DFT results

Task: estimate the r2SCAN meta-GGA result for BaO2Ra (space group No. 59).
Answer: volume 22.4 Å³/atom

Q: What does r2SCAN+rVV10 give for vacancy-ordered double perovskite Tl2ZrCl6 (space group Fm-3m)?
A: The volume is 27.1 Å³/atom.

Q: What does r2SCAN meta-GGA give for RbSnTeCl (space group Pmn21)?
A: The density is 4.31 g/cm³, the energy above competing phases is 39 meV/atom and the cohesive energy is 3.10 eV/atom.

Task: estimate the r2SCAN meta-GGA result for Gd3PbPt2Y2 (space group No. 42).
Answer: formation energy -0.93 eV/atom

Task: estimate the PET-MAD result for the (001) face of Al2BaLa2Si2 (space group No. 71).
Answer: transition-state energy for splitting NH3 by a learned potential, which relaxed the structures -0.23 eV, adsorption energy of whole NH3 by a learned potential, which relaxed the structures -0.79 eV and energy of NH3's fragments side by side by a learned potential, which relaxed the structures -1.36 eV

Task: estimate the DD-r2SCANH with spin-orbit coupling result for RbCl (space group Pm-3m).
Answer: excess of the least direct gap over the band gap by DD-r2SCANH 0.04 eV

Q: What does r2SCAN meta-GGA give for AcAl6Ba (space group No. 25)?
A: The calculated band gap is 0.00 eV.

Task: estimate the r2SCAN+rVV10 result for Sr2ThP2 (space group P-3m1).
Answer: magnetic moment 0.04 μB/atom

Task: estimate the r2SCAN meta-GGA result for zirconium germanate (space group No. 141).
Answer: formation energy -2.78 eV/atom

Q: What does r2SCAN+U give for calcium ferrate(IV) (space group No. 74)?
A: The formation energy is -2.22 eV/atom.

Q: What does r2SCAN meta-GGA give for FeMnSiTa (space group No. 216)?
A: The magnetic moment is 0.00 μB/atom.

Task: estimate the r2SCAN meta-GGA result for potassium bromide (space group No. 194).
Answer: density 2.73 g/cm³, energy above competing phases 26 meV/atom and cohesive energy 3.05 eV/atom
Experiment gives KBr (NaCl structure, Fm-3m) a cohesive energy of 2.94 eV per atom. Experiment gives KBr (cubic, Fm-3m) a density of 2.74 g/cm³ (single crystal, 298 K).

Q: What does VASP (HSE06) give for ⅔ H + ⅓ I on Si(111)?
A: The electron affinity is 4.24 eV.

Q: What does r2SCAN meta-GGA give for K3O8ScV2 (space group No. 164)?
A: The volume is 15.2 Å³/atom.
In the lab, K3O8ScV2 (P-3m1) shows a volume of 15.36 Å³/atom (293 K, diffraction).

Task: estimate the DFT (PBE) result for the dimer reconstruction with H2N–Si–NH–Si(O)–OCH3 units.
Answer: strain and crowding energy 0.54 eV per dimer and ionisation energy 3.58 eV

Q: What does r2SCAN+rVV10 give for the (0001) surface of CaAlGeH (space group R-3m)?
A: The ionization potential is 3.11 eV.

Q: What does r2SCAN meta-GGA give for RbZn2(SeO3)2(OH) (space group P-1)?
A: The volume is 15.2 Å³/atom.

Q: What does r2SCAN meta-GGA give for As2Cu4Mg (space group No. 166)?
A: The magnetic moment is 0.00 μB/atom.

Task: estimate the DFT (PBE) result for CsSc5AlTe2 (space group P4/mmm).
Answer: formation energy -0.64 eV/atom

Task: estimate the r2SCAN meta-GGA result for NdNiPbSn (space group No. 63) (remark: 4f moments left out).
Answer: magnetic moment 0.00 μB/atom

Q: What does r2SCAN meta-GGA give for Cu2O2Pb (space group No. 15)?
A: The density is 8.09 g/cm³, the energy above competing phases is 11 meV/atom and the cohesive energy is 4.05 eV/atom.

Q: What does r2SCAN meta-GGA give for lithium bismuthate (space group No. 12)?
A: The volume is 12.8 Å³/atom.

Q: What does HSE06 hybrid DFT give for BaHo2NiO5 (space group No. 127) (remark: 4f levels left out)?
A: The calculated band gap is 4.39 eV.

Task: estimate the VASP (PBEsol with hybrid band edges) result for CuI grown in a hydrogen ambient (10^0 bar, 100 °C, anion share 0.8) with Li at a doping level of 10^15.5 cm⁻³ (remark: hydrogen from H2 or its compound with the anion, whichever gives it the lower chemical potential).
Answer: log10 of the holes per cm³ 18.24, acceptor level 0.150 eV, log10 of the solubility per cm³ 20.87 and supersaturation -0.397 eV

Task: estimate the r2SCAN meta-GGA result for yttrium oxyfluoride (space group No. 164).
Answer: density 5.08 g/cm³, energy above competing phases 25 meV/atom and cohesive energy 6.80 eV/atom
In the lab, YOF (phase not stated) shows a density of 5.18 g/cm³.

Q: What does DFT (PBEsol) give for CuGeLu (space group No. 62)?
A: The formation energy is -0.68 eV/atom.

Q: What does VASP (PBE, half hole) give for the Si–O–Si(O) dimer capped with hydrogen on the left and fluorine on the right?
A: The O 1s shift is -0.76 eV and the Si 2p shift of the right atom is 2.36 eV.

Q: What does r2SCAN+U give for KCoO2 (space group I-42d)?
A: The formation energy is -1.39 eV/atom.

Q: What does r2SCAN meta-GGA give for BaPdAl (space group Cmcm)?
A: The volume is 24.3 Å³/atom.

Task: estimate the r2SCAN meta-GGA result for Ag4Ge3Pt17 (space group No. 2).
Answer: magnetic moment 0.00 μB/atom

Task: estimate the DFT (PBE) result for the (111) face of dinickel phosphide (space group No. 225) (no spin).
Answer: work function 4.33 eV

Q: What does r2SCAN meta-GGA give for the (112) surface of Rh2HfSn (space group I4/mmm)?
A: The adsorption energy of whole CH4 in r2SCAN is -0.21 eV and the energy of CH4's fragments side by side in r2SCAN is -0.02 eV.